First-principles data

Task: estimate the AM05 result for cubic AgIn2AlF6 (Fm-3m).
Answer: cell volume per atom 15.4 Å³/atom

Task: estimate the DFT (r2SCAN) result for orthorhombic TaNb3Au6 (Amm2).
Answer: cell volume per atom 17.4 Å³/atom

When unstrained Ga2S3 (Cc) is measured, the volume is 21.34 Å³/atom (294 K, diffraction).
Q: What does DFT (PBEsol) give for hexagonal digallium trisulfide (P61) ((11-20) plane strained biaxially by -1%)?
A: The cell volume per atom is 21.0 Å³/atom.

Q: What does r2SCAN+D3(BJ)-ATM give for tetragonal Rh2AlB2 (I4/mmm)?
A: The cell volume per atom is 10.9 Å³/atom.

Q: What does DFT (PBEsol) give for rhombohedral Mg2NiCu3 (R-3m)?
A: The cell volume per atom is 13.6 Å³/atom.

Q: What does WC give for tetragonal KMg4SbBi2 (P4/mmm)?
A: The cell volume per atom is 31.1 Å³/atom.

Task: estimate the SOGGA11 result for orthorhombic InAl2B2N5 (Imm2) (uniaxial [001] strain of -3%).
Answer: cell volume per atom 9.0 Å³/atom

Task: estimate the rVV10 result for triclinic YVS4 (P-1) (external pressure of 2 GPa).
Answer: cell volume per atom 22.9 Å³/atom

Q: What does SCAN give for tetragonal CaRuSi2 (P4/mmm)?
A: The cell volume per atom is 16.0 Å³/atom.

Task: estimate the DFT-LDA result for orthorhombic CaIn2Zn2 (Fmmm).
Answer: cell volume per atom 21.0 Å³/atom

Task: estimate the DFT (PBEsol) result for rhombohedral Li2SnGeBr6 (R3).
Answer: cell volume per atom 27.3 Å³/atom

Q: What does TM give for tetragonal LaTaSbO (P4/nmm)?
A: The cell volume per atom is 20.9 Å³/atom.

Q: What does optB86b-vdW give for Rh3Ir (Pm-3m)?
A: The cell volume per atom is 13.9 Å³/atom.

Task: estimate the r2SCAN+SOC result for hexagonal Rh3Ga (P63/mmc).
Answer: cell volume per atom 13.8 Å³/atom

Task: estimate the vdW-DF2 result for tetragonal K2MgPbTe4 (I-42m).
Answer: cell volume per atom 38.3 Å³/atom

Task: estimate the DFT (PBEsol) result for tetragonal InAl3P2As2 (P-4m2) (uniaxial [110] strain of +2%).
Answer: cell volume per atom 23.0 Å³/atom

Task: estimate the DFT (PBEsol) result for hexagonal MnAl2 (P6/mmm) (remark: not the ground state).
Answer: cell volume per atom 13.4 Å³/atom

Q: What does PET-OMat-S (machine-learned potential) give for tetragonal cadmium germanium nitride (I-42d) ((001) plane strained biaxially by -0.8%)?
A: The cell volume per atom is 13.5 Å³/atom.

Experimentally, SrSiO3 (C2/c) has a volume of 14.87 Å³/atom (293 K, diffraction).
Q: What does AM05 give for cubic perovskite strontium metasilicate?
A: The cell volume per atom is 9.8 Å³/atom.

Task: estimate the DFT (r2SCAN) result for tetragonal Al2CTe (P-4m2).
Answer: cell volume per atom 18.8 Å³/atom

Experimentally, FeB (Pnma) has a volume of 8.23 Å³/atom (300 K, diffraction).
Task: estimate the CHGNet 0.3.0 (machine-learned potential) result for FeB (Cmcm).
Answer: cell volume per atom 8.0 Å³/atom

Experiment gives CdO (Fm-3m) at ambient pressure a volume of 12.95 Å³/atom (diffraction).
Task: estimate the DFT (r2SCAN) result for CdO (F-43m) (at 3 GPa).
Answer: cell volume per atom 16.1 Å³/atom

Task: estimate the MACE-MPA-0 (machine-learned potential) result for tetragonal IrPt3 (P4/mmm).
Answer: cell volume per atom 15.3 Å³/atom

Q: What does HISS give for NbWRu6Si4 (I4/mmm) (at 4 GPa)?
A: The cell volume per atom is 12.8 Å³/atom.